Computed values

Compound; Symmetry; System; observed; Method; Volume [A^3/atom]
trigonal NbMo3S4Se4; P3m1, No. 156; +4.5% biaxial strain in the (0001) plane; -; PBE+D3(BJ); 20.1
InBN2; Cm; +1% uniaxial strain along [010]; -; PBEsol; 11.3
monoclinic SnPbSi; Cm, No. 8; -; -; PBE; 32.5
tetragonal ordered Hf0.5Ti0.5O2; I-4m2, No. 119; at 10 GPa; -; PBE; 12.3
rhombohedral ZnSnO3; R3c, No. 161; +1% biaxial strain in the (0001) plane; -; PET-OMAD-S (machine-learned potential); 11.4
rhombohedral Ti3VO6; R3, No. 146; -; -; PBEsol; 10.1
orthorhombic ordered Ba0.5Sr0.5RuO3; Imm2, No. 44; -; -; LDA; 11.9
tetragonal CsTi2CP; P4mm, No. 99; -; -; PET-MAD-S 1.6 (machine-learned potential); 24.4
Cd3ZnTe2Se2; Pm; -2.25% biaxial strain in the (001) plane; -; PET-OMat-S (machine-learned potential); 30.6
hexagonal AgIn; P-6m2, No. 187; -2% uniaxial strain along [11-20]; -; LDA; 19.4
L12 Fe3Pd; -; -; volume 13.91 Å³/atom (diffraction); PBE; 12.9
monoclinic ordered Ge0.125Si0.875; C2/m, No. 12; -; -; Tersoff (force field); 20.3
beta-NaFeO2-type ZnGeN2; -; +3% biaxial strain in the (001) plane; unstrained ZnGeN2 (Pna21): volume 11.40 Å³/atom (diffraction); PET-OMAD-S (machine-learned potential); 11.8
orthorhombic Hf2CoNi2Si4; Imm2, No. 44; at 10 GPa; -; PBE; 13.9
B2 MgAg; Pm-3m, No. 221; -; volume 16.85 Å³/atom (diffraction); SevenNet-0 (machine-learned potential); 18.6
Pb3CdSeTe3; Pmmm; -2.4% uniaxial strain along [010]; -; GFN1-xTB (tight binding); 28.0
tetragonal Ga6P5As; P-4m2, No. 115; -1% uniaxial strain along [100]; -; PET-MAD-S 1.6 (machine-learned potential); 20.5
tetragonal ordered CsSnCl1.5Br1.5; P4mm, No. 99; -; -; PBE+D3; 37.1
cubic ordered Hf0.5Zr0.5W2; F-43m, No. 216; +3% biaxial strain in the (001) plane; -; MACE-MPA-0 (machine-learned potential); 19.2
orthorhombic CoAgCu2; Pmm2, No. 25; -0.8% uniaxial strain along [001]; -; PBEsol; 12.5
pyrochlore Y2Hf2O7; -; -1% uniaxial strain along [110]; -; PBE; 13.1
rhombohedral GaP; R-3m, No. 166; +1.5% biaxial strain in the (0001) plane; unstrained GaP (F-43m): volume 20.24 Å³/atom (diffraction); PBE; 21.7
trigonal ordered CdSnS1.5Te0.5; P3m1, No. 156; -; -; PBE+D3(BJ); 29.4
SrGaGeH; P3m1; -; -; r²SCAN; 19.3
Ni3Cu3Sn2; Pm; -; -; PBE; 13.7
tetragonal NbW2Ge3Si3; I4mm, No. 107; +2% biaxial strain in the (100) plane; -; r²SCAN; 15.0
dhcp Al; -; -; Al (Fm-3m): volume 16.41 Å³/atom (diffraction); PBE; 16.5
orthorhombic CuGaSTe; Aem2, No. 39; -; -; PBEsol; 22.6
hexagonal W2CSi; P-6m2, No. 187; -; -; revPBE; 12.8
orthorhombic AuMgPb8; C222, No. 21; -; -; PBE; 30.8
tetragonal W2MoO9; P4/mmm, No. 123; at 4 GPa; -; PBEsol; 13.5
tetragonal Ge3C; P-4m2, No. 115; -; -; PBEsol; 16.8